DFT results

When cubic TiAs (No. 225) (-3% equibiaxial strain in (001)) is calculated with optB88-vdW, the cell volume per atom is 17 Å³/atom.
When rhombohedral In4NP3 (No. 160) (-1% uniaxial strain parallel to [1-100]) is calculated with DFT-PBE, the cell volume per atom is 24 Å³/atom.
When monoclinic In5GaN6 (No. 8) (under uniaxial strain of +1.6% in the [001] direction, other dimensions fixed) is calculated with MACE-MPA-0 (machine-learned potential), the total energy per atom referenced to zero strain is 2.278 meV per atom and the σ_uniaxial (tensile > 0) is 2.955 GPa.
We ran r2SCAN+D3(BJ) on InGaS2 (P63mc) (+1.5% biaxial strain in the (0001) plane) and found that its unit cell dimension a is 3.767 angstrom, its lattice parameter c is 15.83 angstrom, its density ρ is 4.245 g/cm^3, its mean nearest-neighbour (NN) spacing is 2.442 angstrom, its shortest S nearest-neighbour distance is 2.386 angstrom and its longest S bond length in the first coordination shell is 2.498 angstrom.
When monoclinic MgSiO3 (No. 12) (at 6 GPa) is calculated with PBE0@PBE, the calculated min. direct gap is 7.696 eV. Experiment gives MgSiO3 (enstatite, Pbca) at ambient pressure a band gap of 8.8 eV (300 K, normal-incidence specular reflectance).
We ran PET-OMat-S (machine-learned potential) on orthorhombic WTiSi2 (No. 26) and found that its cell volume per atom is 14 Å³/atom.
When monoclinic Ti3PtSi4 (No. 6) (+0.5% uniaxial strain parallel to [010]) is calculated with DFT-PBE, the cell volume per atom is 15 Å³/atom.
When monoclinic TaNb2N3 (No. 12) is calculated with revPBE, the mean density of states in a window of roughly ±0.4 eV centred on E_F is 0.418 states/eV per atom.
We ran DFT-PBE on CsRbPb2I6 (P4/mmm) (remark: doubtful: it includes the strain energy of another functional's geometry) and found that its heat of formation is -1.1 eV/atom.
We ran DFT-PBEsol on monoclinic V2W3 (No. 12) (+3.6% uniaxial strain parallel to [001]) and found that its mean density of states in a window of roughly ±0.2 eV centred on E_F is 0.583 states/eV per atom and its σ_uniaxial (tensile > 0) is 8.269 GPa.
We ran rVV10 on trigonal YGe2SbTe5 (No. 156) (30% unlike-species pairs, P3m1 ordering) and found that its calculated bandgap is 0.0 eV.
We ran SevenNet-0 (machine-learned potential) on monoclinic SnWO5 (No. 6) (-0.75% equibiaxial strain in (001)) and found that its cell volume per atom is 14 Å³/atom.
We ran rev-vdW-DF2 on orthorhombic AgLiTa2S6 (No. 65) (at 4.5 GPa) and found that its mean density of states in a window of roughly ±0.2 eV centred on E_F is 0.212 states/eV per atom.
When Ta2SSe3 (R3m) is calculated with TPSS (remark: doubtful: it includes the strain energy of another functional's geometry), the heat of formation is -0.9 eV/atom.
When KGeI2Br (P4/mmm) is calculated with AM05, the cell volume per atom is 38 Å³/atom.
When Ga2Al5As7 (C2) (C2 order with 48% unlike pairs) is calculated with GFN1-xTB (tight binding), the lowest zone-center optical phonon frequency (negative if imaginary) is 65.84 cm^-1.
When trigonal TiMo3CN3 (No. 156) (+1.6% equibiaxial strain in (0001)) is calculated with vdW-DF-cx, the mean density of states in a window of roughly ±0.2 eV centred on E_F is 0.335 states/eV per atom, the total energy per atom referenced to zero strain is 11.35 meV per atom and the average in-plane stress (σ_xx + σ_yy)/2 (tensile > 0) is 10.91 GPa.
When monoclinic HfTaNb2N4 (No. 10) is calculated with revPBE, the calculated bandgap is 0.0 eV.
We ran SCAN on rock salt AgBr and found that its cell volume per atom is 24 Å³/atom. Measurements on it find a volume of 24.07 Å³/atom (diffraction).
When hexagonal GaN (No. 194) is calculated with GFN1-xTB (tight binding), the energy difference ΔE with respect to the wurtzite phase is 429.8 meV per atom.
When trigonal BaSr2O3 (No. 164) is calculated with DFT-PBEsol, the elastic tensor component C33 is 153.9 GPa, the elastic tensor component C44 is 53.98 GPa, the Voigt-Reuss-Hill Poisson ratio ν_VRH is 0.258, the polycrystalline P-wave velocity is 5.293 km/s, the v_t (polycrystal) is 3.023 km/s and the Debye temperature from elastic constants is 380.8 K.
When tetragonal ordered CrSe0.5Te0.5 (No. 99) (under uniaxial strain of +2.4% in the [100] direction, other dimensions fixed) is calculated with rev-vdW-DF2, the magnetic moment per atom is 0.2 μB/atom.
We ran DFT-PBEsol on In2GaP3 (P3m1) (+2.4% shear strain between [1-100] and [11-20]) and found that its total energy per atom referenced to zero strain is 1.686 meV per atom and its shear component of the stress tensor is 0.952 GPa.
When tetragonal Pb2HfSnO6 (No. 123) (at 20 GPa) is calculated with DFT-r2SCAN (remark: doubtful), the average electron effective mass is 0.28 m_0.